crystal & space group & case & observed & method & remark & result \\
\hline
orthorhombic SnPbTi2O6 & Amm2, no. 38 & - & - & r²SCAN & - & average electron effective mass 0.99 mₑ \\
monoclinic MnO4 & P2/m, no. 10 & spins alternating (001) planes & - & r²SCAN+D3(BJ) & - & calculated energy band gap 0.00 eV \\
monoclinic HfZrN2 & C2/m, no. 12 & +1% biaxial strain in the (001) plane & - & SCAN & - & density of states within about 0.4 eV of the Fermi energy 0.307 states/eV per atom \\
rhombohedral Rb2K2ZnBi2 & R-3m, no. 166 & - & - & PET-OMat-S (machine-learned potential) & - & lowest ω_opt(Γ) (< 0 if imaginary) 17.20 cm⁻¹ \\
tetragonal UFe4Al8 & I4/mmm, no. 139 & - & - & HSE & - & net magnetic moment μ 0.79 μB per atom \\
WCo3Si5 & I-4m2 & +0.8% biaxial strain in the (001) plane & - & HSE & - & density of states within about 0.2 eV of the Fermi energy 0.199 states/eV per atom; E_strain 1.933 meV per atom; average in-plane stress (tensile positive) 2.559 GPa \\
monoclinic Sc4TeSe5 & C2, no. 5 & +2.4% uniaxial strain along [100] & - & HSE & - & calculated minimum vertical band gap 1.869 eV; hole effective mass m_h* harmonically averaged over directions 0.358 mₑ; E_strain 3.192 meV per atom; uniaxial tensile stress (negative in compression) 1.730 GPa \\
Ba2Se3 & P-1 & - & - & GGA-PBEsol & - & formation enthalpy -1.64 eV atom⁻¹ \\
rhombohedral CsRb3Gd4Se8 & R-3m, no. 166 & - & - & HSE & - & net magnetic moment μ 1.75 μB per atom \\
pyrite-type platinum dioxide & - & - & PtO2 (P-3m1): band gap 1.3 eV (film, optical) & HSE & - & calculated energy band gap 1.18 eV \\
monoclinic SnSTe & Pm, no. 6 & Pm order with 63% unlike pairs & - & HSE & doubtful: it includes the strain energy of another functional's geometry & formation enthalpy -0.22 eV atom⁻¹ \\
hexagonal SrHOF & P63mc, no. 186 & - & - & WC & - & cell volume per atom 13.0 Å³ per atom \\
rhombohedral Ni3Te4 & R-3m, no. 166 & at 5 GPa & - & WC & - & density of states within about 0.2 eV of the Fermi energy 0.708 states/eV per atom \\
tetragonal ZrPtO4 & I41md, no. 109 & - & - & GGA-PBEsol & - & elastic-constant Debye temperature T_D 442.7 K \\
tetragonal Ta2PtNiCu2Al2 & P-4m2, no. 115 & - & - & BEEF-vdW & - & calculated energy band gap 0.00 eV \\
rhombohedral BeZn4Se4Te & R3m, no. 160 & - & - & r²SCAN & - & formation enthalpy -0.78 eV atom⁻¹ \\
La2ScO2 & I4/mmm & - & - & HSEsol+SOC & - & calculated energy band gap 0.00 eV \\
rhombohedral InSbF6 & R-3, no. 148 & - & - & AM05 & - & average electron effective mass 0.86 mₑ \\
tetragonal MgYAg2 & P4/mmm, no. 123 & - & - & r²SCAN & - & density of states within about 0.2 eV of the Fermi energy 0.538 states/eV per atom; Fermi velocity averaged over the Fermi surface 6.253 10⁵ m/s; Voigt–Reuss–Hill shear modulus 25.31 GPa; VRH Young's modulus 67.44 GPa; elastic stiffness constant C11 81.40 GPa; elastic stiffness constant C12 54.18 GPa \\
bct tin & I4/mmm, no. 139 & - & Sn (I41/amd): Debye temperature 200 K (low-temperature value) & AM05 & - & elastic-constant Debye temperature T_D 151.3 K \\
rhombohedral Mn3WO6 & R-3, no. 148 & -0.5% uniaxial strain along [11-20] & unstrained Mn3WO6 (Ni3TeO6-type, R3): ordered moment 4.2 μB (for Mn, 5 K, neutron powder diffraction) & LDA+U+SOC & not the ground state & largest local magnetic moment (spin contribution) 4.555 μB; maximum absolute m_orb over all atomic sites 0.019 μB \\
tetragonal NaAlSiS4 & I-4, no. 82 & on the lattice of AgAlSiS4 & - & GGA-PBEsol & doubtful & average electron effective mass 0.86 mₑ \\
tetragonal silicon carbide (SiC) & P-4m2, no. 115 & - & SiC (4H polytype, P63mc): band gap 3.26 eV & HSE & - & calculated energy band gap 0.00 eV \\
tetragonal Ag2Bi2ZrO4Se2 & I4/mmm, no. 139 & +1.5% biaxial strain in the (001) plane & - & HSE & doubtful & k at 589 nm 0.205 \\
orthorhombic PbCdSe2 & Pmc21, no. 26 & - & - & r²SCAN & - & cell volume per atom 33.1 Å³ per atom \\
tetragonal La2CdZnSb2O2 & P-4m2, no. 115 & - & - & GGA-PBEsol & - & density ρ 7.068 g/cm3; mean distance to the closest neighbouring atom 2.604 Å; lattice parameter a 4.248 Å; length of lattice vector c 9.518 Å; mean distance between the antimony site and the 4 closest atoms 2.807 Å \\
tetragonal Ni5GaSi & P4/mmm, no. 123 & - & - & GGA-PBEsol & - & formation enthalpy -0.38 eV atom⁻¹ \\
orthorhombic Sn3GeO8 & Immm, no. 71 & -0.8% biaxial strain in the (001) plane & - & rigid-ion Morse (force field) & - & cell volume per atom 11.2 Å³ per atom \\
urea phase IV (CH4N2O) & - & - & - & rVV10 & doubtful & lattice parameter a 3.889 Å; cell length b 7.065 Å \\
trigonal CaYCu2Sn2 & P-3m1, no. 164 & - & - & GGA-PBEsol & - & elastic stiffness constant C33 67.96 GPa; elastic stiffness constant C44 35.56 GPa; Poisson's ratio ν_H in the Hill approximation 0.235; longitudinal sound velocity v_l (polycrystalline) 4.249 km s⁻¹; speed of sound (shear waves, polycrystal) 2.500 km s⁻¹; elastic-constant Debye temperature T_D 296.0 K \\
tetragonal LiAg2TaSe4 & I-4, no. 82 & - & - & r²SCAN & doubtful & average electron effective mass 0.80 mₑ \\
tetragonal TiNb5Ir2 & P-4m2, no. 115 & - & - & DFT-LDA & - & density of states within about 0.2 eV of the Fermi energy 0.676 states/eV per atom \\